Simulation summary

Calculations on a neutral vacancy on the Fe sublattice (V_Fe) in Fe3Pt4Ga (space group P4/mmm, no. 123) (Fe-rich regime) with r²SCAN yield an energy of formation of 0.17 eV. Calculations on Cs3La3HgCd2Se9 (space group Cmcm, no. 63) with r2SCAN+rVV10 yield a volume per atom of 33.4 Å³ per atom. With r²SCAN, we obtain for a (210)-oriented WBe12 surface (space group I4/mmm, no. 139) a specific surface energy of 2.57 J/m^2. With r²SCAN, we obtain for ScAlCO (space group P63mc, no. 186) a volume per atom of 11.6 Å³ per atom. Experimentally, ScAlCO (R-3m) has a volume of 11.55 Å³/atom (293 K, diffraction).